First-principles data

With r2SCAN+rVV10, we obtain for h-YInO3 a volume of 13.9 Å³/atom. When it is measured, the volume is 13.86 Å³/atom (diffraction).
Calculations on hawleyite (CdS) with AM05 yield a bulk modulus of 58 GPa. Experimentally, CdS (greenockite, P63mc) has a bulk modulus of 62.7 GPa (single crystal, 298 K, adiabatic).
With rev-vdW-DF2, we obtain for Th2S3 (space group Pnma, orthorhombic) a formation energy of -2.08 eV/atom. As measured, it has a formation enthalpy of -1083.2 kJ/mol, or -2.2453 eV/atom (orthorhombic, 298 K).
Calculations on HfB2O5 (space group P21/c, monoclinic) with HSE06+D3 yield a calculated band gap of 6.32 eV.
With PBE, we obtain for MnP-type PtGe (space group Pnma) a volume of 16.9 Å³/atom. Measurements on it find a volume of 16.14 Å³/atom (diffraction).
With r2SCAN+D4, we obtain for monoclinic Cu2GeS3 an elastic constant C33 of 147 GPa, an elastic constant C44 of 30.9 GPa and an elastic constant C66 of 42.8 GPa.
With optB86b-vdW, we obtain for monazite CePO4 a magnetic moment of 0.17 μB/atom.
With r2SCAN+rVV10, we obtain for hcp Zn (space group P63/mmc, hexagonal) a bulk modulus of 87 GPa. Measurements on Zn (P63/mmc) find a bulk modulus of 59.8 GPa (hcp, isothermal).